Computed values

crystal	symmetry	system	theory	remark	result	expt.
HfTiSi4	F222	+2% uniaxial strain along [001]	WC	-	DOS within ~0.2 eV of EF 0.360 states/eV per atom	-
NaCu₃F₇ (sodium copper fluoride)	#15	(010) biaxial strain, ε = -1.5%	PET-OMat-S (machine-learned potential)	-	V/N 12.4 Å³ per atom	unstrained NaCu3F7 (C2/c): volume 12.06 Å³/atom (diffraction)
PbZnBiI (lead zinc bismuth iodide)	#187	-	rev-vdW-DF2	-	DOS within ~0.2 eV of EF 0.273 states/eV per atom	-
GeMg₄O₈Si	#156	+1.6% [0001] uniaxial strain	HSE06@PBE	-	calculated energy band gap 5.79 eV	-
NaCuO (sodium copper oxide)	#139	-3% [100] uniaxial strain	PBE	-	V/N 15.5 Å³ per atom	unstrained NaCuO (I4/mmm): volume 15.27 Å³/atom (diffraction)
HfMgO₇Si₂	#5	+3% [010] uniaxial strain	PBE	-	V/N 11.8 Å³ per atom	-
zinc-blende GeSi	-	(001) biaxial strain, ε = -1.5%	PBEsol	without LO-TO splitting	ω_max(Γ) 415 1/cm	Si0.5Ge0.5 (diamond-type random alloy, Fd-3m): highest zone-centre phonon 490 cm⁻¹ (film, 300 K, Raman scattering)
SeTeV	-	2D sheet, in-plane uniaxial ε = +3%, ⊥ shortest lattice translation, other dimensions kept constant	PBE	-	calculated energy band gap 0.00 eV	-
NbW₃S₈ (niobium tungsten sulfide)	#187	-	GFN1-xTB (tight binding)	-	V/N 16.9 Å³ per atom	-
BN₂Sc	#123	-	PET-MAD-S 1.6 (machine-learned potential)	-	V/N 9.4 Å³ per atom	-
InGaS₂ (indium gallium sulfide)	-	2D sheet, lattice parameters set to InGaSe₂ values	PBEsol+D3	doubtful	E_vac − E_VBM 6.12 eV	-
intermetallic LaCo₉Zn₂	#166	-	PBE	-	V/N 13.4 Å³ per atom	-
InTe3	R3m	-	PET-MAD-S 1.6 (machine-learned potential)	-	V/N 31.8 Å³ per atom	-
Pb3Cr2O6	R-3c	-	PBE+U	-	highest spin magnetic moment among all atomic sites 2.920 Bohr magnetons	-
Bi₂STe₂	#160	-	PBE+D3(BJ)	-	formation enthalpy -0.28 eV atom⁻¹	-
In3GaTe2Se2	P3m1	-0.5% biaxial strain in the (0001) plane	PET-OMAD-S+D3(BJ) (machine-learned potential)	-	V/N 28.7 Å³ per atom	-
CaMgFeH₆ (calcium magnesium iron hydride)	#216	-	r²SCAN	without LO-TO splitting	ω_max(Γ) 1839 1/cm	-
Hg₅S₃Se₂	#160	-	Stillinger-Weber (force field)	-	bulk modulus 61 GPa	-
Sc2TaNbO8	P2	-2.25% uniaxial strain along [001], other dimensions held	r²SCAN	doubtful	energy difference ΔE with respect to the unstrained lattice 6.317 meV/atom	-
Zr2N2O	I4/mmm	at 1.5 GPa	LDA	-	V/N 17.0 Å³ per atom	-
Cd₂Sn₂C₃ (cadmium tin carbide)	#160	-	SevenNet-l3i5 (machine-learned potential)	-	elastic constant C11 116.0 GPa; elastic constant C12 103.9 GPa; elastic constant C13 66.63 GPa; elastic constant C33 160.3 GPa; elastic constant C44 -39.58 GPa	-
YLu₃Ni₄Sb₄ (yttrium lutetium nickel antimonide)	#215	P = 12 GPa	optB88-vdW	-	calculated energy band gap 0.32 eV	-
intermetallic Ag₅CuSn₂	#25	-	SevenNet-l3i5 (machine-learned potential)	-	bulk modulus 83 GPa	-
Cr₂WMoN₄ (chromium tungsten molybdenum nitride)	#156	-	PBE	-	DOS within ~0.2 eV of EF 0.572 states/eV per atom	-
TiSiO4	Cmmm	-	PBEsol	-	CBM effective mass 0.81 m0	-
SnGe₇ (tin germanide)	#38	+1% [100] uniaxial strain	GFN1-xTB (tight binding)	-	DOS within ~0.2 eV of EF 0.033 states/eV per atom; energy difference ΔE with respect to the unstrained lattice 0.633 meV/atom; longitudinal stress in uniaxial tension (+) or compression (−) 0.740 GPa	-
Pb₃HfZr₂S₉ (lead hafnium zirconium sulfide)	#156	-	r2SCAN+rVV10	doubtful: it includes the strain energy of another functional's geometry	formation enthalpy -1.29 eV atom⁻¹	-
intermetallic La₄CoIn	#216	-	PBE	-	formation enthalpy -0.26 eV atom⁻¹	-
intermetallic CeZrNi₄	#216	-3% biaxial strain in (001), no Poisson relaxation	PBEsol	-	DOS within ~0.2 eV of EF 1.390 states/eV per atom; avg. in-plane stress (+ = tension) -12.11 GPa	-
BST 50/50	#160	-	PBE	-	V/N 13.0 Å³ per atom	-
Ga₃P₅Sb₂	#160	-	PET-OMAD-S (machine-learned potential)	-	formation enthalpy -0.15 eV atom⁻¹	-
MgZnSn₂O₆ (magnesium zinc tin oxide)	#146	-	PBEsol	-	CBM effective mass 0.24 m0	-